Computed values

Ba5V5O14 (P-3m1, No. 164), (0001)-plane biaxial strain: +1.5% by DFT-PBEsol → magnetic moment 0.21 Bohr magnetons per atom
MgNi2Sb (Fm-3m) by DFT-PBEsol → second-order elastic constant C44 74.45 GPa, Poisson's ratio from the Hill-averaged bulk and shear moduli 0.337, v_L (polycrystal) 4.967 km/s, polycrystalline shear wave velocity 2.463 km/s, Debye characteristic temperature from elastic data 340.0 K
Cd6Rh2Pt (P-3m1, No. 164) by DFT (LDA) → electronic DOS in a window of about ±0.2 eV centered on the Fermi energy 0.418 states/eV per atom
tetragonal CaTiO3 (I4/mcm), +0.8% uniaxial strain along [100] by DFT-PBEsol (remark: doubtful) → hole effective mass (harmonic mean over directions) 1.955 mₑ
ordered CaPd2As1.5Sb0.5 (P-4m2, No. 115), at the lattice parameters of Ba2Pd4As3Sb by DFT-PBEsol → electronic DOS in a window of about ±0.2 eV centered on the Fermi energy 0.510 states/eV per atom
Ta4Au (Fmmm), +0.8% biaxial strain in the (001) plane by MACE-MPA-0 (machine-learned potential) → mean atomic volume 18.3 Å3/atom
HfPt2Se6 (C2/m, No. 12) by rev-vdW-DF2 → hole effective mass (harmonic mean over directions) 0.570 mₑ
C4H5N2O3P (P21/c, No. 14), 1 GPa by r2SCAN+D3(BJ) (remark: doubtful) → hole effective mass (harmonic mean over directions) 2.152 mₑ
PdAgZnTl (F-43m, No. 216) by optB86b-vdW → electronic DOS in a window of about ±0.2 eV centered on the Fermi energy 0.344 states/eV per atom, average v_F 9.566 10⁵ m/s
KHgH3 (Pm-3m, No. 221) by DFT-PBEsol → mean atomic volume 13.2 Å3/atom
C13H10N4O5 (C2, No. 5) by PET-MAD-S 1.6+D3(BJ) (machine-learned potential) → mean atomic volume 9.6 Å3/atom [experiment: volume = 9.89 Å³/atom (120 K, diffraction)]
Al2Ge2O7 (C2/c, No. 15) by DFT-HSE06 → computed E_g 5.62 eV